Calculated properties

Task: estimate the r2SCAN meta-GGA result for Ta<sub>4</sub>N<sub>5</sub> [I4/m, tetragonal].
Answer: Re(ε) at 633 nm -1.3 and imaginary relative permittivity (2nk) at 633 nm 28

In experiments on RhGa3 (P42/mnm), the formation enthalpy is -179.6 kJ/mol, or -0.4654 eV/atom (powder, high-temperature direct synthesis calorimetry).
Q: What does r2SCAN meta-GGA give for RhGa3 [Cmcm]?
A: The enthalpy of formation is -0.45 eV per atom.

Q: What does r2SCAN shifted to the HSE06 gap give for Ruddlesden–Popper Sr<sub>3</sub>Ti<sub>2</sub>O<sub>7</sub> [I4/mmm, tetragonal]?
A: The optical absorption edge at 1 μm⁻¹ (direct transitions only) is 3.80 eV, the theoretical onset–gap separation (E<sub>onset</sub> − E<sub>gap</sub>) is 0.36 eV, the optical absorption edge at 10 μm⁻¹ (direct transitions only) is 4.43 eV, the direct-transition absorption coefficient α(589 nm) is 0.00 per μm and the ideal solar cell efficiency for a 0.5 μm thick absorber with direct absorption only is 0.2 %.

Q: What does r2SCAN meta-GGA give for MgAg<sub>2</sub>Bi [P4/mmm, tetragonal]?
A: The density of states at the Fermi energy is 0.21 per eV per atom.

Q: What does r2SCAN meta-GGA give for Bi2V3S6 [P63/mcm]?
A: The average Bader charge of Bi is 0.52 e, the average Bader charge of V is 1.47 e and the average Bader charge of S is -0.91 e.

Q: What does r2SCAN meta-GGA give for AgSeS [R3m, rhombohedral]?
A: The ρλ along the worst axis is 15.9 ×10⁻¹⁶ Ω m².

Measurements on BiF3 (phase not stated) find a refractive index of 1.74 (at 589 nm).
Q: What does r2SCAN shifted to the HSE06 gap give for BiF<sub>3</sub> [P-3c1, trigonal]?
A: The refractive index at 589 nm (E ⊥ c) is 1.90 and the c-axis refractive index at 589 nm is 1.91.

Q: What does r2SCAN+rVV10 give for C<sub>18</sub>H<sub>22</sub>NiO<sub>14</sub> [P-1, triclinic]?
A: The enthalpy of formation is -0.62 eV per atom.

Task: estimate the r2SCAN meta-GGA result for Mo3RuB3 [Cmcm].
Answer: net spin moment 0.00 μB per atom

Task: estimate the r2SCAN meta-GGA result for Hf2TaIr [P4/mmm].
Answer: Re(ε) at 633 nm -4.9 and imaginary relative permittivity (2nk) at 633 nm 16

Task: estimate the r2SCAN+U+rVV10 result for SrFe<sub>2</sub>I<sub>8</sub> [C2/m, monoclinic].
Answer: cell volume per atom 42.8 Å³/atom

Task: estimate the r2SCAN meta-GGA result for Y<sub>2</sub>Ta<sub>2</sub>C<sub>3</sub> [C2/m, monoclinic].
Answer: optical absorption per unit volume of a small spherical particle in water between 400 and 700 nm 18 μm²/μm³ and optical absorption per unit volume of a small spherical particle in water between 700 and 1350 nm 6.3 μm²/μm³